Simulation summary

When a neutral S interstitial in Cd5HgS3Se3 in Cm (36-atom cell) is calculated with DFT-HSE06, the computed max. energy gap near E_F is 1.312 eV and the computed energy separation between the highest filled and lowest empty states is 1.312 eV.

When Zn-site C in TeZn in F-43m (1 of 16 replaced) is calculated with r2SCAN+D3(BJ)-ATM, the computed max. energy gap near E_F is 1.566 eV and the computed energy separation between the highest filled and lowest empty states is 1.566 eV. In the lab, undoped TeZn (F-43m) shows a band gap of 2.39 eV (2 K).

When Ga8SSe4Te3 in P1 is calculated with TASK, the computed max. energy gap near E_F is 1.345 eV and the computed energy separation between the highest filled and lowest empty states is 1.345 eV.

We ran DFT-PBEsol on Cd-site Sb in ilmenite CdO3Sn (1 of 8 replaced) and found that its computed max. energy gap near E_F is 1.071 eV and its computed energy separation between the highest filled and lowest empty states is 0.000 eV. Measurements on undoped CdO3Sn (ilmenite, R-3) find a band gap of 3.07 eV.

When BaHf2O6Pb in Amm2 is calculated with DFT-HSE06, the computed max. energy gap near E_F is 5.081 eV and the computed energy separation between the highest filled and lowest empty states is 5.081 eV.

When Cd-site In (site 3 of 3) in Cd3HgS8Zn4 in Pm (1 of 6 replaced) is calculated with r2SCAN+D3(BJ)+SOC, the computed max. energy gap near E_F is 1.436 eV and the computed energy separation between the highest filled and lowest empty states is 0.000 eV.

When Se substituting for S in MgCd3STe3 in P3m1 (1 in 4) is calculated with DFT-PBEsol, the computed max. energy gap near E_F is 0.789 eV and the computed energy separation between the highest filled and lowest empty states is 0.789 eV.

When Mg-site Sn in anti-bixbyite Mg3N2 (1 of 24 replaced) is calculated with GW (G₀W₀@r2SCAN), the computed max. energy gap near E_F is 1.180 eV and the computed energy separation between the highest filled and lowest empty states is 0.837 eV. In experiments on undoped Mg3N2 (Ia-3), the band gap is 2.8 eV.

When a neutral Pb vacancy in Br4HgPb2 in C2/m (calculated in a cell of 35 atoms) is calculated with DFT-HSE06, the computed max. energy gap near E_F is 2.198 eV and the computed energy separation between the highest filled and lowest empty states is 2.198 eV.

We ran M06 on Cd2HgTe4Zn in P-42m and found that its computed max. energy gap near E_F is 1.566 eV and its computed energy separation between the highest filled and lowest empty states is 1.566 eV.

When Cl3KMn in P-1 is calculated with DFT-HSE06, the computed max. energy gap near E_F is 5.516 eV, the computed energy separation between the highest filled and lowest empty states is 5.516 eV and the maximum local spin moment is 4.461 μB. As measured, Cl3KMn (α, Pnma) has an ordered moment of 4.6 μB (for Mn).

We ran mBJ on a neutral O vacancy (site 2 of 4) in Hf2O8SiTi in Cmm2 (calculated in a cell of 24 atoms) (remark: doubtful: a missing or small moment may come from starting with too little spin, or none) and found that its computed max. energy gap near E_F is 2.904 eV and its computed energy separation between the highest filled and lowest empty states is 0.387 eV.